At the HISS+SOC level, tetragonal Au3AgCu2 in P4/mmm, no. 123 (keeping the Pd3AgCu2 lattice) shows a theoretical E_gap of 0.00 eV. At the vdW-DF3-opt2 level, hexagonal La2YScO6 in P-6m2, no. 187 shows a theoretical E_gap of 1.54 eV. At the DSH level, B2NAs in I-42d (on the lattice of B2NP) shows a theoretical E_gap of 3.23 eV. At the r²SCAN level, monoclinic HfZr2PtS8 in C2/m, no. 12 shows a theoretical E_gap of 0.68 eV. At the r²SCAN level, orthorhombic CoNiAgIr in Pmm2, no. 25 (+1% [010] uniaxial strain, lateral dimensions fixed) shows a theoretical E_gap of 0.00 eV. According to GLLB-SC, SrMg2P2 in P-3m1 (+0.8% uniaxial strain along [0001]) has a theoretical E_gap of 2.96 eV. At the DFT-LDA level, KNaZn2P2 in P-3m1 shows a theoretical E_gap of 1.09 eV. At the DFT-LDA level, monoclinic gold monosulfide in C2/m, no. 12 (-2.25% biaxial strain parallel to (100), zero out-of-plane strain) shows a theoretical E_gap of 0.65 eV. According to HISS, monoclinic NbVB8 in C2/m, no. 12 (under 6 GPa) has a theoretical E_gap of 0.00 eV. At the GGA-PBEsol level, orthorhombic MoNb2Al9 in Fmmm, no. 69 shows a theoretical E_gap of 0.00 eV. According to r²SCAN, rhombohedral ordered Bi2Se0.5Te2.5 in R-3m, no. 166 (+1.6% [1-100] uniaxial strain, lateral dimensions fixed) has a theoretical E_gap of 0.52 eV. At the DD-r2SCANH level, rhombohedral Pb3Sn2Se2Te3 in R3m, no. 160 shows a theoretical E_gap of 0.58 eV. At the r²SCAN level, trigonal Co3AlGa2 in P-3m1, no. 164 shows a theoretical E_gap of 0.00 eV. At the HSEsol level, orthorhombic ordered GaP0.25As0.75 in Amm2, no. 38 shows a theoretical E_gap of 1.57 eV. When GaP0.25As0.75 (alloy, F-43m) is measured, the band gap is 1.72 eV (film, photoluminescence). According to HSEsol, KTlHfF6 in P312 has a theoretical E_gap of 6.12 eV. According to HSE, monoclinic ZnTeO4 in P2/c, no. 13 (+2.4% isotropic strain within the (010) plane) has a theoretical E_gap of 2.73 eV. At the DD-PBE0 level, Pb4ZnS5 in I4 shows a theoretical E_gap of 1.58 eV. According to r²SCAN, Hf3TiPd2 in P4mm (-0.8% biaxial strain in the (001) plane) has a theoretical E_gap of 0.00 eV. According to r²SCAN, trigonal RbZnInBr6 in P312, no. 149 has a theoretical E_gap of 3.28 eV. According to mBEEF, tetragonal LaRuAsO in P4/nmm, no. 129 has a theoretical E_gap of 0.00 eV. At the PBEsol+DMFT level, trigonal TaMoSe3Te in P3m1, no. 156 shows a theoretical E_gap of 0.00 eV. According to HSE, GaAl2N3 in P-3m1 has a theoretical E_gap of 4.31 eV. When GaAl2N3 (alloy, P63mc) is measured, the band gap is 4.87 eV (film, optical transmittance and reflectance). According to HSE, monoclinic BaSr3Mg2Sb3As in Cm, no. 8 has a theoretical E_gap of 1.44 eV. According to HSE, monoclinic SrCdH2O2F2 in Pm, no. 6 has a theoretical E_gap of 4.93 eV.